Calculated properties

When Bi2S2Se (R-3m) is calculated with r2SCAN+D3(BJ), the D<sub>calc</sub> is 6.883 g cm⁻³, the ⟨d<sub>NN</sub>⟩ is 2.799 Å, the lattice constant a is 4.063 Å, the length of lattice vector c is 28.40 Å and the average distance from the Bi site to its 3 nearest neighbors is 2.733 Å.
When WTi2S6 (P-31m) is calculated with DFT (r2SCAN), the D<sub>calc</sub> is 4.666 g cm⁻³, the ⟨d<sub>NN</sub>⟩ is 2.403 Å, the lattice constant a is 6.011 Å, the length of lattice vector c is 5.367 Å and the average distance from the S site to its 3 nearest neighbors is 2.414 Å.
When intermetallic NbW<sub>2</sub>Al (P4/mmm) (P4/mmm configuration, 33% heteroatomic pairs) is calculated with DFT (r2SCAN), the D<sub>calc</sub> is 12.48 g cm⁻³ and the ⟨d<sub>NN</sub>⟩ is 2.725 Å.
When Na2HgSnSSe3 (Cm) is calculated with DFT-PBEsol, the D<sub>calc</sub> is 4.934 g cm⁻³, the ⟨d<sub>NN</sub>⟩ is 2.608 Å, the lattice constant a is 7.852 Å, the b lattice parameter is 8.261 Å, the length of lattice vector c is 6.940 Å and the lattice parameter β (conventional cell) is 108.5 °.
When sodium lanthanum zirconium oxide (NaLaZr<sub>2</sub>O<sub>6</sub>) (R3) is calculated with DFT-PBEsol, the D<sub>calc</sub> is 5.437 g cm⁻³, the ⟨d<sub>NN</sub>⟩ is 2.127 Å, the lattice constant a is 5.728 Å, the length of lattice vector c is 14.20 Å and the average distance from the Zr site to its 6 nearest neighbors is 2.095 Å.
When gold copper bromide (AuCuBr<sub>6</sub>) (R-3) is calculated with DFT (r2SCAN), the D<sub>calc</sub> is 5.701 g cm⁻³, the ⟨d<sub>NN</sub>⟩ is 2.542 Å, the lattice constant a is 6.578 Å, the length of lattice vector c is 17.25 Å and the average distance from the Br site to its 2 nearest neighbors is 2.556 Å.
We ran DFT-PBEsol on barium yttrium sodium telluride (BaYNaTe<sub>3</sub>) (Cmcm) and found that its D<sub>calc</sub> is 5.360 g cm⁻³, its ⟨d<sub>NN</sub>⟩ is 3.001 Å, its lattice constant a is 4.620 Å, its b lattice parameter is 14.90 Å, its length of lattice vector c is 11.38 Å and its average distance from the Na site to its 4 nearest neighbors is 2.869 Å.
We ran DFT (r2SCAN) on Ti4AlC2N3 (R3m) and found that its D<sub>calc</sub> is 4.937 g cm⁻³, its ⟨d<sub>NN</sub>⟩ is 2.089 Å, its lattice constant a is 2.997 Å, its length of lattice vector c is 36.90 Å and its average distance from the Al site to its 6 nearest neighbors is 2.062 Å.
Measurements on AgSbS2 (C2/c) find a density of 5.25 g/cm³ (miargyrite) and a = 12.859, c = 13.227 Å (295 K, powder XRD, on the paper's own axes). We ran DFT (r2SCAN) on alpha-AgSbS<sub>2</sub> (C2/c) (initial space group Cc) and found that its D<sub>calc</sub> is 5.043 g cm⁻³, its ⟨d<sub>NN</sub>⟩ is 2.455 Å, its lattice constant a is 12.78 Å, its b lattice parameter is 4.617 Å, its length of lattice vector c is 13.26 Å and its lattice parameter β (conventional cell) is 98.62 °.
We ran DFT (r2SCAN) on Ta<sub>4</sub>Sb<sub>2</sub>AsP (P-3m1) and found that its D<sub>calc</sub> is 11.50 g cm⁻³, its ⟨d<sub>NN</sub>⟩ is 2.601 Å, its lattice constant a is 3.856 Å, its length of lattice vector c is 12.04 Å and its mean distance between the Ta site and its first-shell neighbors is 2.632 Å.
We ran DFT (r2SCAN) on Nb2CoIrPt8 (P-4m2) and found that its D<sub>calc</sub> is 16.96 g cm⁻³, its ⟨d<sub>NN</sub>⟩ is 2.684 Å, its lattice constant a is 5.147 Å, its length of lattice vector c is 7.383 Å and its average distance from the Pt site to its 6 nearest neighbors is 2.586 Å.
When PuNaCO₅ (P6₃/mmc) is calculated with DFT-PBEsol, the D<sub>calc</sub> is 5.883 g cm⁻³, the ⟨d<sub>NN</sub>⟩ is 1.672 Å, the lattice constant a is 5.016 Å, the length of lattice vector c is 9.301 Å and the average distance from the Na site to its 12 nearest neighbors is 2.886 Å.